NiAg3 (space group P63/mmc)
functional: SevenNet-l3i5 (machine-learned potential)
remark: without LO-TO splitting
ω_max(Γ): 213 cm^-1

antiperovskite Ba3SnO (space group Pm-3m), -1.5% biaxial strain in the (001) plane
functional: r2SCAN meta-GGA
E(ε) − E(0): 4.008 meV per atom
average in-plane stress (σxx + σyy)/2 (tensile > 0): -1.363 GPa

RbNaIrF6 (space group P312)
functional: SevenNet-0 (machine-learned potential)
incompressibility: 21 GPa

tetragonal Al₄CoCu₂Pt (space group No. 99)
functional: GGA-PBEsol
lowest Γ-point phonon frequency excluding acoustic modes (imaginary reported as negative): 66.47 cm^-1

Fe3CoNi8 (space group Cmmm), +1% biaxial strain in the (001) plane
functional: GGA-PBEsol
lattice parameter a: 4.962 angstrom
b-axis length: 14.88 angstrom
lattice constant c: 3.473 angstrom
calculated density: 9.017 g/cm^3
mean nearest-neighbour distance: 2.463 angstrom
shortest center-to-vertex distance in the Fe coordination polyhedron: 2.461 angstrom

trigonal AlCu₂FeO₄ (space group No. 164)
functional: r2SCAN meta-GGA
maximum site-projected spin moment: 4.071 μB

hexagonal BrIZn (space group No. 186), P = 4 GPa
functional: rev-vdW-DF2
mean atomic volume: 25 Å^3/atom

1T-moly disulfide, P = 2 GPa
functional: r2SCAN meta-GGA
calculated energy band gap: 0.0 eV

Ca2Ir4ZnGa3 (space group P-4m2)
functional: HSE06 hybrid DFT
ΔEf: -0.6 eV/atom

NiAs-type AuSn, ε_biax = +2% in the (0001) plane
functional: HSE06 hybrid DFT
mean atomic volume: 24 Å^3/atom
experiment: unstrained AuSn (P63/mmc): volume = 22.35 Å³/atom (diffraction)

triclinic ordered Sr₀.₅Ca₀.₅Mg₂Al₂N₄ (space group No. 1)
functional: SevenNet-l3i5+D3(BJ) (machine-learned potential)
mean atomic volume: 12 Å^3/atom

orthorhombic Co₆GeMn₅ (space group No. 71)
functional: GGA-PBEsol
longest Co bond length in the first coordination shell: 2.455 angstrom

hexagonal Mn₂MoN (space group No. 187)
functional: DFT-LDA
density of states N(E) averaged over approximately EF ± 0.2 eV: 1.023 states/eV per atom
mean carrier speed at the Fermi energy: 2.125 10⁵ m/s
electron spin polarization in an energy window around EF: -3.82 %
maximum site-projected spin moment: 0.170 μB

MnCo2 (space group Fd-3m)
functional: GGA-PBEsol
calculated energy band gap: 0.0 eV

AsS2 (space group Pa-3)
functional: DFT-LDA
density of states N(E) averaged over approximately EF ± 0.4 eV: 0.656 states/eV per atom
ΔE (vs. C2/m phase): 237.0 meV per atom

trigonal ordered MoZrS₂.₅Te₁.₅ (space group No. 156)
functional: r2SCAN+rVV10
c33: 46.93 GPa
c44: 9.55 GPa
ν_VRH: 0.328

tetragonal Au₂GdSi₂ (space group No. 129)
functional: r2SCAN meta-GGA
net magnetization: 1.4 μB/atom

hexagonal OZr₃ (space group No. 182), P = 5 GPa
functional: r2SCAN meta-GGA
ΔV/V0: -3.284 %

hexagonal Mg₄Nb₂S₉ (space group No. 176)
functional: TM
remark: doubtful
effective mass of electrons: 0.97 m_e

hexagonal CrMoPt₆ (space group No. 187)
functional: GGA-PBEsol
mean atomic volume: 15 Å^3/atom

rhombohedral Al₂CN₂Ti₅ (space group No. 166)
functional: r2SCAN meta-GGA
mean atomic volume: 13 Å^3/atom

hexagonal GeMn₂ (space group No. 194)
functional: MS2
calculated energy band gap: 0.0 eV

tetragonal WZn₇ (space group No. 139), lattice parameters set to WNi₇ values
functional: v2-sregTM
density of states N(E) averaged over approximately EF ± 0.2 eV: 0.183 states/eV per atom

tetragonal ordered Hf₀.₂₅Zr₀.₂₅Ti₀.₅O₂ (space group No. 111)
functional: TASK
calculated Eg (direct): 3.309 eV